{"compound": "hexagonal InN", "system": "(10-10) face, 15.3 Å slab", "lab value": "bulk InN (wurtzite, P63mc): band gap 0.7 eV (298 K, approximate)", "method": "HSEsol", "theoretical band gap [eV]": 0.81}
{"compound": "Cu2GeMgTe4", "space_group": "I-4", "system": "neutral copper vacancy (V_Cu) (site 1 of 2), 32-atom host supercell", "method": "DFT-PBEsol", "mean radial displacement of the defect's first coordination shell (positive outward) [Å]": -0.123, "largest host-atom relaxation distance [Å]": 0.141}
{"compound": "MoSe2Te2W", "space_group": "Cm", "system": "two-dimensional crystal, 2L", "method": "vdW-DF-C09", "conduction band minimum below the vacuum level [eV]": 3.93}
{"compound": "Pb4SnSe5", "space_group": "R-3m", "method": "DFT-PBEsol", "volume per atom [Å³/atom]": 28.0}
{"compound": "La2H5", "space_group": "I41/amd", "method": "DFT (LDA)", "electronic DOS in a window of about ±0.4 eV centered on the Fermi energy [states/eV per atom]": 0.181}
{"compound": "FeW3 intermetallic", "space_group": "Fm-3m", "system": "(110) face, 8.7 Å slab", "method": "DFT-PBEsol", "work function Φ [eV]": 4.89}
{"compound": "NiFe", "space_group": "C2/m", "lab value": "Fe0.5Ni0.5 (alloy, Fm-3m): ordered moment 2.6 μB (for Fe, neutron diffraction and magnetometry)", "method": "vdW-DF-C09", "electronic DOS in a window of about ±0.2 eV centered on the Fermi energy [states/eV per atom]": 0.863, "average v_F [10⁵ m/s]": 3.014, "spin polarization P close to the Fermi level [%]": -54.29, "largest atomic spin magnetic moment [μ_B]": 2.492}
{"compound": "NiCu2 intermetallic", "space_group": "Fm-3m", "system": "(110) face, 11.3 Å slab", "method": "DFT-PBEsol", "remark": "doubtful: it includes the strain energy of another functional's geometry", "surface energy per unit area [J m-2]": 1.51}
{"compound": "NbTiO4", "space_group": "Cmmm", "method": "DFT-r2SCAN", "electronic DOS in a window of about ±0.2 eV centered on the Fermi energy [states/eV per atom]": 0.558}
{"compound": "ordered Ge0.5Si0.5O2", "space_group": "C222_1", "system": "(110) face, 10.0 Å slab", "method": "DFT-PBE", "remark": "doubtful: it includes the strain energy of another functional's geometry", "surface energy per unit area [J m-2]": 1.09}
{"compound": "wakefieldite (O4VY)", "system": "(100) face, 7.1 Å slab", "lab value": "bulk O4VY (I41/amd): optical gap 3.7 eV (powder, 295 K, inflection point of the photoluminescence excitation edge)", "method": "PBE+U", "theoretical minimum direct band gap [eV]": 3.443}
{"compound": "CuPt-ordered GaAlAs2", "space_group": "R3m", "system": "(11-20) surface, 12.0 Å film", "method": "BLYP", "theoretical minimum direct band gap [eV]": 1.329}
{"compound": "cubic CTi", "lab value": "bulk modulus 240.1 GPa", "method": "DFT-PBEsol", "bulk modulus K [GPa]": 268}
{"compound": "ordered Hf0.5Zr0.5O2", "space_group": "I-4m2", "system": "(100) face, 4.0 Å slab", "method": "HSE06@PBE", "theoretical band gap [eV]": 6.33}
{"compound": "rock-salt CrN", "system": "zirconium substituting for chromium (Zr_Cr), 1 out of 16", "method": "DFT-PBEsol", "remark": "not the ground state", "cell parameter a [Å]": 4.103, "⟨d⟩ from the doped site to its 6 NNs [Å]": 2.148, "change in average atomic volume [%]": 3.143}
{"compound": "2H-GaSb", "system": "(10-10) face, 14.9 Å slab", "lab value": "GaSb (F-43m): ionisation energy 4.76 eV", "method": "DFT-HSE06", "VBM depth below vacuum [eV]": 4.80}